Simulation summary

r²SCAN+D3(BJ) run on Hf2S3Se (space group P3m1, trigonal), chlorine atom occupying a sulfur lattice site (site 1 of 3), 1 out of 12 finished: substitution energy E_sub = 0.14 eV
GGA-PBEsol run on HfTiAl2 (space group P4/mmm), neutral Al-on-Ti antisite, 32-atom cell, from the pure elements finished: formation enthalpy = -0.08 eV
r²SCAN+D3(BJ) run on Pt4S3Se3Te2 (space group P1, triclinic) finished: unit-cell edge length a = 3.737 angstrom, b-axis length = 6.466 angstrom, c = 11.04 angstrom
GGA-PBEsol run on In5PAs4 (space group I4/mmm, tetragonal) finished: E_form = -0.05 eV/atom
AM05 run on TiTaCo2 (space group P4/mmm) finished: density of states N(E) averaged over approximately E_F ± 0.4 eV = 0.825 states/eV per atom
r²SCAN run on MoNb4 (space group I4/m, tetragonal), (100) slab, 10.9 Å thick film finished: average nearest-neighbor distance = 2.711 angstrom, film thickness (nucleus to nucleus) = 9.798 angstrom, minimum interatomic distance = 2.649 angstrom
GGA-PBEsol run on Cr2CoTe4, (001) thin film, with a thickness of about 12 Å, orientation given in the ordered crystal's own axes finished: density of states N(E) averaged over approximately E_F ± 0.2 eV = 0.659 states/eV per atom, spin polarization near the Fermi level = 37.53 %, max. atomic spin moment m_s = 3.233 μ_B
rVV10 run on GaInSe2 (space group P-6m2, hexagonal), magnesium atom occupying a gallium lattice site (next to 1 In and 3 Se), 1 out of 12 (remark: doubtful: the moment doesn't fit the electron count, so bands are partly filled on this k-mesh) finished: total spin magnetic moment of the cell = 0.554 μ_B, max. atomic spin moment m_s = 0.049 μ_B
HSE run on zero-dimensional perovskite Cs4PbBr6 (space group R-3c), In substituting for Pb, 1 in 4 finished: calculated largest gap near E_F = 2.028 eV, calculated ε(lowest unoccupied) − ε(highest occupied) = 0.981 eV, total spin magnetic moment of the cell = 1 μ_B, max. atomic spin moment m_s = 0.396 μ_B; vs experimental value: undoped Cs4PbBr6 (R-3c): optical gap 3.6 eV (powder, 295 K, diffuse reflectance)
GGA-PBEsol run on GaAl2ScO6 (space group R3, rhombohedral) finished: static dielectric constant κ = 14.5
GGA-PBEsol run on Hg5O4Br2 (space group Ibam), neutral Hg vacancy (site 2 of 3), 44-atom cell finished: calculated largest gap near E_F = 0.375 eV, calculated ε(lowest unoccupied) − ε(highest occupied) = 0.000 eV
MGGAC run on orthorhombic perovskite TiBaO3, erbium atom occupying a titanium lattice site, 1 out of 8 finished: total spin magnetic moment of the cell = 4 μ_B, max. atomic spin moment m_s = 3.305 μ_B
HSE03 run on Sc4PAsBi2 (space group P2/m), neutral Bi vacancy (site 2 of 2), 32-atom cell finished: density of states N(E) averaged over approximately E_F ± 0.4 eV = 0.313 states/eV per atom
TASK run on InAlO3 (space group Pnma), (100) surface, 5.2 Å film finished: EA = 3.35 eV
LDA run on PdSrSi (space group P213, cubic), (001) slab, 13.0 Å thick film finished: density of states N(E) averaged over approximately E_F ± 0.2 eV = 0.514 states/eV per atom
HISS run on Al4PAsSb2 (space group P3m1, trigonal), (11-20) slab, 8.3 Å thick film finished: calculated band gap E_g = 2.04 eV
GAM run on Ga2In2As3Sb (space group Pmm2, orthorhombic), zinc atom occupying a gallium lattice site (next to 4 As), 1 out of 8 (remark: doubtful) finished: substitution energy E_sub = 0.68 eV
LAK run on Pb4Ca2Te2Se3S (space group Pmmm, orthorhombic) finished: strong optical absorption onset E_onset at 10 μm⁻¹ = 2.086 eV, R(589 nm) = 39.16 %, refractive index n (λ = 589 nm) = 4.282, absorption index k at 589 nm = 0.502, refractive index n (λ = 193 nm) = 0.867, absorption index k at 193 nm = 1.899
r²SCAN run on AlGa3Pt2Sc2 (space group Cm, monoclinic), (010) slab, 4.2 Å thick film finished: average nearest-neighbor distance = 2.587 angstrom, film thickness (nucleus to nucleus) = 2.743 angstrom, minimum interatomic distance = 2.534 angstrom
HSE run on UGe3 (space group Pm-3m), (111) surface, 9.6 Å film finished: density of states N(E) averaged over approximately E_F ± 0.2 eV = 0.680 states/eV per atom
r²SCAN run on Hg5ZnCd2S2Te6 (space group Cm, monoclinic) finished: E_form = -0.34 eV/atom
r²SCAN run on Ga3AlPt4Mg2 (space group Fmm2, orthorhombic) finished: E_form = -0.79 eV/atom
r²SCAN+SOC run on VTa3Hf2C6 (space group C2/m, monoclinic), (100) slab, 4.7 Å thick film finished: density of states N(E) averaged over approximately E_F ± 0.2 eV = 0.568 states/eV per atom
HSE run on PtNiO4 (space group P2/m, monoclinic) finished: calculated band gap E_g = 1.63 eV
HSE run on Ti2V2Mn (space group I4/mmm), (110) surface, 8.5 Å film (remark: doubtful: it includes the strain energy of another functional's geometry) finished: surface energy σ = 2.76 J/m^2
r²SCAN run on Pt5S4 (space group P21/c, monoclinic) finished: V/N = 16.9 Å3/atom
HISS run on CrNa2KO4 (space group I-42m, tetragonal), (100) slab, 8.6 Å thick film finished: EA = 3.39 eV
mBEEF run on Al3Mn4, (001) thin film, parent-cubic {100} orientation, with a thickness of about 10 Å finished: density of states N(E) averaged over approximately E_F ± 0.2 eV = 0.968 states/eV per atom
r²SCAN+SOC run on Ni6ScGe4 (space group P-6m2, hexagonal), bismuth atom occupying a germanium lattice site (9-fold site), 1 out of 12 (remark: doubtful: the average over energy may be far from the value at the Fermi level itself, and can even change the other way) finished: density of states N(E) averaged over approximately E_F ± 0.4 eV = 0.509 states/eV per atom
GGA-PBEsol run on Co3InAu2Ni10 (space group Pmmm, orthorhombic) finished: E_form = 0.10 eV/atom
HISS+SOC run on WGeAs (space group C2/m, monoclinic) finished: calculated band gap E_g = 0.00 eV
optB88-vdW run on Al2Rh6B (space group Fm-3m, cubic), (111) slab, 4.5 Å thick film finished: work function = 5.28 eV